Li2CuAl (F-43m)
functional: DFT (r2SCAN)
calculated density: 3.19 g cm⁻³
energy relative to competing phases: 8 meV per atom
cohesive energy per atom: 2.83 eV per atom
electronic density of states at the Fermi level N(EF): 0.31 per eV per atom

NiMg3O4 (Pm-3m)
functional: r2SCAN+U+rVV10
shear elastic modulus: 131 GPa
elastic modulus: 316 GPa

Rb2Na(CO3)F (C2)
functional: hybrid DFT (HSE06)
computed Eg (direct): 5.56 eV

zinc-blende magnesium selenide (F-43m)
functional: the RPA on the bulk modulus (on r2SCAN's orbitals)
B0 (RPA): 51.4 GPa
expt.: MgSe (Fm-3m): bulk modulus 62.8 GPa (powder, energy-dispersive X-ray diffraction under pressure)

Sr2OsH6 (Fm-3m)
functional: DFT (r2SCAN)
shear elastic modulus: 34 GPa
elastic modulus: 85 GPa

Bi4Ca8H2O (I4/mmm)
functional: HSE06 with spin-orbit coupling
computed band gap Eg: 0.78 eV

C14H12O3N4 (P2_1)
functional: G0W0@r2SCAN, before the exciton
computed G₀W₀ quasiparticle gap (excitonic effects neglected): 3.77 eV

titanium(I) fluoride (TiF) (R-3m)
functional: r2SCAN+rVV10
atomic volume: 13.0 A^3/atom

NiIn5 (Pmma), (101) surface, no spin
functional: DFT (r2SCAN)
surface energy per unit area: 0.55 J m-2

Zr2S3 (C2/m)
functional: DFT (r2SCAN)
shear elastic modulus: 50 GPa
elastic modulus: 125 GPa

Li2TeS3 (P21/c)
functional: the RPA on formation and cohesion (on r2SCAN's orbitals)
atomisation energy per atom within the random phase approximation (RPA): 3.04 eV per atom
random-phase-approximation (RPA) formation energy: -0.82 eV per atom

Hf6O (R-3)
functional: DFT (r2SCAN)
compression modulus: 135 GPa